Computed values

GGA-PBEsol predicts that L10 NiPd (No. 123) (remark: doubtful) has a net magnetic moment of 0.51 μB per atom. vdW-DF-cx predicts that BaMnNiSbAs (No. 20) has a net magnetic moment of 0.60 μB per atom. LAK predicts that LaCoZn (No. 187) (on the lattice of LaIrZn) (remark: doubtful: the cells may be in different spin or electronic states, so their differences needn't come from the stated change) has a net magnetic moment of 0.37 μB per atom. DFT-LDA gives Ir₂Cu₂Ni (No. 166) a net magnetic moment of 0.00 μB per atom. r²SCAN predicts that TiV₃C₂ (No. 156) (on the lattice of TiTa3C2) has a net magnetic moment of 0.18 μB per atom. PBEsol+SOC predicts that FeCo2AlC (P4/mmm) has a net magnetic moment of 0.21 μB per atom. AM05 predicts that Cu₂CrAlO₄ (No. 12) has a net magnetic moment of 0.00 μB per atom. SCAN gives MnCoNiCd (No. 216) a net magnetic moment of 1.40 μB per atom. HSE predicts that Co₂PtNi (No. 139) (-3% biaxial strain in the (100) plane) has a net magnetic moment of 1.35 μB per atom. GGA-PBEsol gives hexagonal MnCoGe (P63/mmc) (+0.8% biaxial strain in the (10-10) plane) a net magnetic moment of 0.94 μB per atom. As measured, unstrained MnCoGe (Ni2In type, P63/mmc) has a saturation moment per atom of 0.92 μB (approximate). MS-PBEl predicts that Sr₂FeAgO₆ (No. 148) has a net magnetic moment of 0.35 μB per atom. MS-B86bl predicts that Ca2ZrFeO6 (Fm-3m) has a net magnetic moment of 0.20 μB per atom. GGA-PBEsol predicts that MgMnPt2 (Pmmm) (+2.25% uniaxial strain along [110]) has a net magnetic moment of 0.00 μB per atom. GAM predicts that TiAlO₃ (No. 148) (+0.5% biaxial strain in the (0001) plane) has a net magnetic moment of 0.20 μB per atom. AM05 predicts that FeAu₃ (No. 59) (on the lattice of TaAu3) has a net magnetic moment of 0.81 μB per atom. Experimentally, unstrained FeAu3 (alloy, Fm-3m) has a saturation moment per atom of 0.725 μB. PBEsol+SOC gives CoNi₃ (No. 166) a net magnetic moment of 0.89 μB per atom. Experimentally, Co0.25Ni0.75 (alloy, fcc, Fm-3m) has a saturation moment per atom of 0.876 μB (298 K). HLE17 predicts that CuMoO4-III (P-1) (remark: not the ground state) has a net magnetic moment of 0.17 μB per atom. DFT-LDA predicts that TaPd₂Ni (No. 123) (-1.2% biaxial strain in the (001) plane) has a net magnetic moment of 0.00 μB per atom. DFT-LDA gives Cu₂Co (No. 164) a net magnetic moment of 0.42 μB per atom. LDA+U predicts that BaMnSO (No. 11) (+2% biaxial strain in the (010) plane) has a net magnetic moment of 0.00 μB per atom. optB86b-vdW predicts that VNi₂Si₂ (No. 139) has a net magnetic moment of 0.19 μB per atom. LAK gives WNi (No. 123) (on the lattice of WIr) a net magnetic moment of 0.43 μB per atom. r²SCAN-L predicts that MnFe₂Ni (No. 139) (+1% biaxial strain in the (001) plane) has a net magnetic moment of 1.31 μB per atom. r²SCAN+rVV10 gives Au₂AgCoIn₂ (No. 115) (remark: not the ground state) a net magnetic moment of 0.33 μB per atom. r²SCAN+rVV10 gives Ca₂Co₃Au (No. 166) (+2% biaxial strain in the (10-10) plane, other dimensions held) a net magnetic moment of 0.68 μB per atom. HSE predicts that VZr2 (P6/mmm) has a net magnetic moment of 0.38 μB per atom. r²SCAN+SOC gives FeIr2Al3 (P4/mmm) a net magnetic moment of 0.02 μB per atom. r²SCAN predicts that LaNiBi (No. 194) (on the lattice of LaNiSb) has a net magnetic moment of 0.00 μB per atom. DFT-LDA gives Heusler MnCo2Si (Fm-3m) (-0.5% biaxial strain in the (001) plane) a net magnetic moment of 1.25 μB per atom. Experiment gives unstrained MnCo2Si (L2_1 full Heusler, Fm-3m) a saturation moment per atom of 1.268 μB (4 K, neutron diffraction). GGA-PBEsol predicts that Mo₂MnVPt₄ (No. 65) (on the lattice of Ta2MnVPt4) has a net magnetic moment of 0.30 μB per atom. TM predicts that CrS₂ (No. 205) has a net magnetic moment of 0.69 μB per atom. DFT-LDA gives quaternary Heusler MnCoNiSn (+1% biaxial strain in the (001) plane, other dimensions held) a net magnetic moment of 1.18 μB per atom. As measured, unstrained MnCoNiSn (F-43m) has a saturation moment per atom of 1.2 μB (5 K, magnetisation isotherm to 50 kOe).